Simulation summary

When the strontium tantalum niobium fluoride Sr₂TaNbF₁₄ [Pm] (-0.75% biaxial strain in the (001) plane) is calculated with mBEEF, the calculated band gap is 5.39 eV.
When intermetallic Ag₅Al [P4/mmm] is calculated with r²SCAN+rVV10, the near-Fermi-level density of states (DOS, window half-width ≈ 0.2 eV) is 0.273 states/eV per atom.
When CdMg₂S₂O [Cm] is calculated with MACE-MPA-0 (machine-learned potential), the Hill-averaged shear modulus GH is 19.73 GPa, the polycrystalline Young's modulus (Hill) is 53.28 GPa, the Γ-point frequency of the computational cell's topmost phonon branch is 434.0 1/cm, the mixing energy relative to CdMg₂O₃ and CdMg₂S₃ in the P3m1 structure is 70.06 meV per atom, the ν_VRH is 0.350 and the vL (polycrystal) is 5.063 km/s.
When the cobalt zirconium fluoride CoZrF₆ [R3̄] (at 3 GPa) is calculated with HSE06, the volume is 13.5 Å³/atom. In the lab, CoZrF6 (Fm-3m) at ambient pressure shows a volume of 15.93 Å³/atom (diffraction).
When the sodium lithium strontium bromide NaLiSrBr₄ [Cm] is calculated with PBEsol, the static dielectric constant κ is 7.1.
We ran PET-MAD-S 1.6 (machine-learned potential) on intermetallic LaAgCuIn₃ [P6̄m2] and found that its Hill-averaged shear modulus GH is 32.71 GPa, its polycrystalline Young's modulus (Hill) is 86.85 GPa, its elastic stiffness c11 is 123.9 GPa, its elastic stiffness c12 is 64.04 GPa, its elastic stiffness c13 is 60.29 GPa and its elastic stiffness c33 is 139.7 GPa.
When BaSrTa₂N₂O₄ [I4mm] is calculated with HSE06, the calculated band gap is 2.64 eV. Experimentally, BaSrTa2N2O4 (alloy, Pm-3m) has a band gap of 1.95 eV (diffuse reflectance).
We ran r2SCAN on SrGe₄Se₂S₃ [Immm] and found that its volume is 22.6 Å³/atom.
When D019 Fe3Ga [P63/mmc] (+1.6% biaxial strain in the (10-10) plane) is calculated with PET-OMat-S (machine-learned potential), the total energy per atom referenced to zero strain is 4.106 meV per atom and the direction-averaged in-plane stress σip (positive for tension) is 3.249 GPa.
When BaSnF4 [Amm2] is calculated with r2SCAN, the static dielectric constant κ is 9.5.
When the cadmium zinc oxide Cd₃ZnO₄ [R3m] is calculated with LDA, the calculated band gap is 0.00 eV. In the lab, Cd3ZnO4 (alloy, Fm-3m) shows an optical gap of 2.8 eV.
We ran PBEsol on HSE06 bands + spin-orbit coupling on intermetallic ZrAuIn [F4̄3m] and found that its direction-averaged μe at 300 K is 493.1 cm²/(V s), its mean μe in the strained plane at 300 K is 493.1 cm²/(V s), its electron mobility μ⊥ (perpendicular to the strained plane, T = 300 K) is 493.1 cm²/(V s), its hole mobility μh at 300 K (averaged over directions) is 69.13 cm²/(V s), its mean mobility of holes parallel to the strained plane at 300 K is 69.13 cm²/(V s) and its μh,⊥ (⊥ to strained plane, T = 300 K) is 69.13 cm²/(V s).
We ran r2SCAN on the magnesium cadmium zinc oxide MgCdZn₂O₄ [I4̄2m] and found that its minimum optical phonon frequency ω_min at the Γ point (imaginary modes negative) is 111.9 1/cm, its direction-averaged lattice contribution to the thermal conductivity at 300 K is 14.78 W m-1 K-1, its basal-plane (⊥ c) lattice thermal conductivity at T = 300 K is 15.58 W m-1 K-1, its phonon thermal conductivity along the c-axis at 300 K is 13.18 W m-1 K-1 and its isotopically pure lattice thermal conductivity κ_pure at 300 K, averaged over x, y and z is 15.51 W m-1 K-1.
When Ir₆SiGe [I4̄2m] (+2.25% uniaxial strain along [001], other dimensions held) is calculated with r2SCAN (remark: without LO-TO splitting), the top zone-centre optical mode is 383 1/cm.
We ran optPBE-vdW on the magnesium manganese oxide MgMn₂O₃ [C2/m] and found that its magnetization M is 0.00 μB per atom.
When ScInS3 [P21/m] is calculated with PET-MAD-S 1.6+D3(BJ) (machine-learned potential), the volume is 22.3 Å³/atom.